{"compound": "BaMnSO", "space_group": "P21/m", "system": "in the BaCoSO lattice", "method": "PET-OMat-S (machine-learned potential)", "max. Γ phonon freq. (computed cell) [cm^-1]": 599.9}
{"compound": "chalcopyrite AgGaS2", "space_group": "I-42d", "method": "SOGGA", "volume [Å³/atom]": 20.7, "measured": "volume 21.30 Å³/atom (diffraction)"}
{"compound": "Sn2TaNbO7", "space_group": "Cm", "system": "+1% axial strain in the [001] direction", "method": "revTPSS", "calculated Eg^dir [eV]": 1.848}
{"compound": "Li4IrO4", "space_group": "C2/m", "method": "HSE", "remark": "not the ground state", "calculated energy band gap [eV]": 2.24}
{"compound": "Ta3NbAsBi3", "space_group": "Cm", "method": "HISS", "calculated energy band gap [eV]": 0.00}
{"compound": "Zn5Se4Te", "space_group": "I-4m2", "system": "under biaxial strain of -1% in the (100) plane", "method": "GGA-PBEsol", "volume [Å³/atom]": 23.1}
{"compound": "PbSn4SeTe4", "space_group": "I4mm", "system": "under biaxial strain of +3% in the (100) plane", "method": "r²SCANh", "calculated energy band gap [eV]": 0.36}
{"compound": "RuSn", "space_group": "P213", "method": "HSE", "volume [Å³/atom]": 16.9}
{"compound": "VSe", "space_group": "P63/mmc", "system": "+2% axial strain in the [0001] direction", "method": "MN12-SX", "remark": "not the ground state", "magnetic moment [μB/atom]": 1.50}
{"compound": "Cs3AsS3", "space_group": "R3m", "method": "HSE", "calculated Eg^dir [eV]": 3.445}
{"compound": "ZnO", "system": "under biaxial strain of +2.4% in the (10-10) plane", "method": "GGA-PBEsol", "calculated energy band gap [eV]": 0.58, "measured": "unstrained ZnO (P63mc): band gap 3.35 eV (300 K)"}
{"compound": "Li2CdSnTe2Se2", "space_group": "Fmm2", "method": "mBJ", "remark": "doubtful", "harmonic average of the effective mass of holes over crystal directions [m₀]": 0.555}